First-principles data

GaAlSb2 [Cm], +2.4% biaxial strain in the (001) plane by PET-MAD-S 1.6 (machine-learned potential) => atomic volume 30.1 Å3/atom
GeBi2Te4, sheet, -0.8% uniaxial strain in its plane, at right angles to a shortest lattice vector by GLLB-SC => electron band mass 0.13 m0
HfTiPb$_2$O$_6$ [No. 25] by HSEsol => calculated E$_g$^dir 3.681 eV
Ga$_3$InO$_6$ [No. 8], at 12 GPa by GGA-PBEsol => lattice parameter a 10.96 Å, b-axis length 3.023 Å, c lattice constant 6.383 Å, D$_{calc}$ 6.825 g/cm3, average nearest-neighbour interatomic distance 1.901 Å, minimum first-shell distance around In 2.017 Å
CaMg2Bi2 [P-3m1] by GGA-PBEsol => lattice parameter a 4.735 Å, c lattice constant 7.592 Å, D$_{calc}$ 5.707 g/cm3, average nearest-neighbour interatomic distance 2.988 Å, minimum first-shell distance around Mg 2.916 Å, longest Mg bond length in the first coordination shell 2.973 Å; vs experimental value: a = 4.733, c = 7.678 Å (CaAl2Si2 type, trigonal, 300 K, neutron powder diffraction), density 5.8 g/cm³ (Al2CaSi2 type, direct density measurement)
ReWS4 [P-6m2], on the lattice of TaWS4 by PBE+D3(BJ) => average nearest-neighbour interatomic distance 2.408 Å, Re-site bond length averaged over the 6 nearest neighbours 2.389 Å
InGa3S4 [P3m1], on the lattice of InGa3Se4 by PBE+D3(BJ) => electron band mass 0.17 m0
Ni4Cd3Ge3 [P2/m], at 20 GPa by PET-OMat-S (machine-learned potential) => atomic volume 14.0 Å3/atom
Ti$_3$NbSi$_3$Ge [No. 6] by PET-OMat-S (machine-learned potential) => atomic volume 15.4 Å3/atom
MoWS$_4$ [No. 51], at 1 GPa by HSE => calculated electronic band gap 1.26 eV; vs experimental value: MoWS4 (alloy, P63/mmc) at ambient pressure: band gap 1.4 eV (photoluminescence at ambient conditions)
Al$_5$P$_2$As$_3$ [No. 8] by GFN1-xTB (tight binding) => bulk modulus B$_0$ 68 GPa
ZnCdO$_2$ [No. 156], under biaxial strain of +1% in the (0001) plane by GGA-PBE => lattice parameter a 3.477 Å, c lattice constant 5.649 Å, D$_{calc}$ 5.889 g/cm3, average nearest-neighbour interatomic distance 2.055 Å, minimum first-shell distance around O 1.973 Å, longest O bond length in the first coordination shell 2.240 Å
BiSbO$_4$ [No. 65], +1.6% (001) biaxial strain, out-of-plane dimension fixed by GGA-PBEsol => minimum optical phonon frequency ω$_{min}$ at the Γ point (imaginary modes negative) 89.61 cm⁻¹, average high-frequency dielectric constant 6.571, zero-frequency electronic refractive index (directional average) 2.563
CrTeMoO$_9$ [No. 38] by SevenNet-l3i5 (machine-learned potential) => atomic volume 13.8 Å3/atom
Bi$_2$RbKF$_8$ [No. 10] by r²SCAN (remark: doubtful) => electron band mass 1.34 m0
rutile GeO2 [P42/mnm] by GGA-PBEsol => electron band mass 0.23 m0
PdWS3Se [P3m1], at 3 GPa by GGA-PBE => density of electronic states g(E) within roughly 0.2 eV on either side of the Fermi level 0.292 states/eV per atom
Al$_2$GaBAs$_4$ [No. 156] by GGA-PBE => atomic volume 21.2 Å3/atom
ScMg$_2$PO$_2$ [No. 139], at 8 GPa by r²SCAN => volumetric change -5.705 %
rock-salt NaF [Fm-3m] by DFT-LDA => VRH Poisson's ratio 0.249, longitudinal wave speed c$_L$ in a polycrystal 6.065 km/s, aggregate shear-wave velocity V$_S$ 3.507 km/s, Θ$_D$ (elastic) 512.5 K; vs experimental value: Poisson's ratio 0.236 (NaCl structure, polycrystal, 298 K, Voigt-Reuss-Hill average of single-crystal constants, from single-crystal elastic constants), longitudinal speed of sound 5.67 km/s (298 K), transverse speed of sound 3.323 km/s (NaCl structure, polycrystal, derived from elastic constants and density, VRH average), Debye temperature 492 K (from elastic constants at 4.2 K)
Cu4Al3 [C2/m], -1% biaxial strain in the (001) plane by PET-OMat-S (machine-learned potential) => energy relative to the unstrained structure 1.005 meV atom⁻¹, average in-plane stress (tensile positive) -1.227 GPa
CuTa [No. 221], input structure in space group P4/mmm by MS2 (remark: doubtful) => density of electronic states g(E) within roughly 0.2 eV on either side of the Fermi level 0.420 states/eV per atom, avg. Fermi velocity v$_F$ 3.689 10⁵ m/s
Mg$_3$H$_4$O$_5$ [No. 164], uniaxial strain ε = +1% along [1$\bar{1}$00] by r2SCAN+D3(BJ) => lattice parameter a 3.083 Å, c lattice constant 11.82 Å, D$_{calc}$ 2.696 g/cm3, average nearest-neighbour interatomic distance 1.333 Å, minimum first-shell distance around Mg 2.056 Å, longest Mg bond length in the first coordination shell 2.159 Å
Al$_2$CuAgNi$_2$ [No. 38] by PET-MAD-S 1.6 (machine-learned potential) => atomic volume 15.0 Å3/atom
AgAu$_3$Pd$_2$ [No. 12], under biaxial strain of +1% in the (001) plane by r²SCAN => longest Au bond length in the first coordination shell 2.947 Å, strain component in the direction normal to (001) -1.018 %
cubic BaTiO3 [Pm-3m], -1.5% biaxial strain in the (001) plane by GGA-PBE => electron band mass 0.59 m0; vs experimental value: unstrained BaTiO3 (P4mm): electron mass 6.5 m_e
HfZrPb$_2$O$_6$ [No. 99] by MACE-MPA-0 (machine-learned potential) (remark: without LO-TO splitting) => highest optical phonon frequency at Γ 726 cm⁻¹
ZnMg$_3$O$_4$ [No. 221], under biaxial strain of +1% in the (001) plane by GGA-PBE => D$_{calc}$ 4.255 g/cm3, average nearest-neighbour interatomic distance 2.120 Å, minimum first-shell distance around O 2.120 Å, longest O bond length in the first coordination shell 2.158 Å, strain component in the direction normal to (001) -0.778 %
MoWS$_2$Te$_2$ [No. 187] by DFT-LDA => atomic volume 20.1 Å3/atom
In$_2$PAs [No. 115], +1% (001) biaxial strain, out-of-plane dimension fixed by PBE+D3(BJ) => energy relative to the unstrained structure 2.043 meV atom⁻¹, average in-plane stress (tensile positive) 1.210 GPa
RuAl2 [P4/mmm] by DFT-LDA => atomic volume 16.2 Å3/atom
ZnMgNF [No. 187] by SevenNet-0 (machine-learned potential) => C$_{44}$ 47.48 GPa